First-principles data

MS-PBEl gives the Mn-Co-Ni-Zn compound MnCoNiZn in F-43m a calculated band gap Eg of 0.00 eV.
HSE06 hybrid DFT predicts that Ca2CuO2Br in R-3m (on the lattice of Ca2CuO2Cl) has a calculated band gap Eg of 4.26 eV.
As measured, RuGa2 (Fddd) at ambient pressure has a band gap of 0.42 eV (thermal gap). WC predicts that the Ru-Ga compound RuGa2 in Fddd (under an applied pressure of 3 GPa) (remark: doubtful: the gap is so narrow that the bands may be crossed or inverted) has a calculated band gap Eg of 0.12 eV.
DD-RSH-CAM predicts that InB3N4 in P-4m2 has a calculated band gap Eg of 3.31 eV.
PBEsol+D3(BJ) gives Ge5C3 in I-42m a calculated band gap Eg of 0.23 eV.
r2SCAN+SOC predicts that MgZr3Au2NiAl2 in Amm2 has a calculated band gap Eg of 0.00 eV.
Measurements on MgZn2O3 (alloy, P63mc) find a band gap of 3.99 eV (film, optical transmission). HSE06 hybrid DFT gives MgZn2O3 in Cc a calculated band gap Eg of 3.26 eV.
MS-PBEl gives mercury phosphide (HgP2) in Pna2_1 a calculated band gap Eg of 1.48 eV.
HSE06 hybrid DFT gives Mg3S2Se in R3m a calculated band gap Eg of 3.84 eV.
HSE06 hybrid DFT predicts that AlBP2 in R3m (-1% uniaxial strain along [0001]) has a calculated band gap Eg of 1.42 eV.
In experiments on LiI (NaCl structure, Fm-3m), the band gap is 6.1 eV. DD-r2SCANH gives zinc-blende lithium iodide in F-43m a calculated band gap Eg of 6.76 eV.
HISS gives magnesium zirconium nitride (MgZr3N) in Pmmm (under biaxial strain of -1.2% in the (100) plane) a calculated band gap Eg of 0.00 eV.
In the lab, unstrained HgO (Pnma) shows a band gap of 1.9 eV (powder). HSE12s gives cinnabar-type mercury oxide (under biaxial strain of +3% in the (11-20) plane) a calculated band gap Eg of 2.76 eV.
optPBE-vdW gives RuIn3 in P42/mnm (+2% biaxial strain in the (110) plane, other dimensions held) a calculated band gap Eg of 0.23 eV.
HSE06 hybrid DFT predicts that the Y-Ta-Rh compound YTa2Rh3 in P4/mmm has a calculated band gap Eg of 0.00 eV.
PBEsol+SOC predicts that potassium rhodium selenide (KRhSe2) in R3m (under biaxial strain of -1.5% in the (0001) plane) has a calculated band gap Eg of 0.65 eV.
HSE06 hybrid DFT predicts that InAl2P3 in P3m1 (at 3 GPa) has a calculated band gap Eg of 1.86 eV.
DD-r2SCANH predicts that ordered Mg0.25Zn0.25Hg0.5O in P-1 has a calculated band gap Eg of 3.24 eV.
rev-vdW-DF2 gives arsenic mononitride in Cm a calculated band gap Eg of 1.59 eV.
MN15 predicts that ZrOSe in P4/nmm (cell parameters taken from ZrOS) has a calculated band gap Eg of 2.57 eV.
Experiment gives PbSe0.5Te0.5 (alloy, Fm-3m) a band gap of 0.3 eV (300 K, optical gap). DFT-LDA predicts that ordered PbSe0.5Te0.5 in P4/nmm has a calculated band gap Eg of 0.37 eV.
In the lab, unstrained MgSe (zinc blende, F-43m) shows a band gap of 4.05 eV (300 K). HISS predicts that magnesium selenide in R3m (uniaxial strain ∥ [1-100]: +2%) has a calculated band gap Eg of 4.02 eV.
DFT (PBEsol) predicts that ordered In0.5Al0.5P0.25Sb0.75 in P3m1 has a calculated band gap Eg of 0.00 eV.
HISS predicts that the Cr-Ir compound CrIr2 in C2/m has a calculated band gap Eg of 0.00 eV.
vdW-DF2 predicts that zirconium tantalum carbide (ZrTaC) in P2_1/m has a calculated band gap Eg of 0.00 eV.
r2SCAN+rVV10 predicts that Al7N2P4As in R3m (cell parameters taken from Ga7N2P4As) has a calculated band gap Eg of 0.16 eV.
evGW0@r2SCAN predicts that RbTlCuAuI4 in C2 has a calculated band gap Eg of 4.12 eV.
LC-ωPBE predicts that ordered Li3Sb0.5As0.5 in P-6m2 (SL with (m, n) = (1, 1)) has a calculated band gap Eg of 4.90 eV.
M06-SX predicts that SrLaAsS in R3m ([11-20], [0001] shear strain component = +3.6%) has a calculated band gap Eg of 1.34 eV.
r2SCAN+D3(BJ) gives yttrium gallium aluminum arsenide (YGa4AlAs6) in P3m1 a calculated band gap Eg of 0.98 eV.
DFT (PBEsol) predicts that ordered YSi0.5Ge1.5 in C222_1 has a calculated band gap Eg of 0.00 eV.
mBEEF predicts that HfNbSi2C4 in P3m1 (-0.75% biaxial strain in the (0001) plane) has a calculated band gap Eg of 0.00 eV.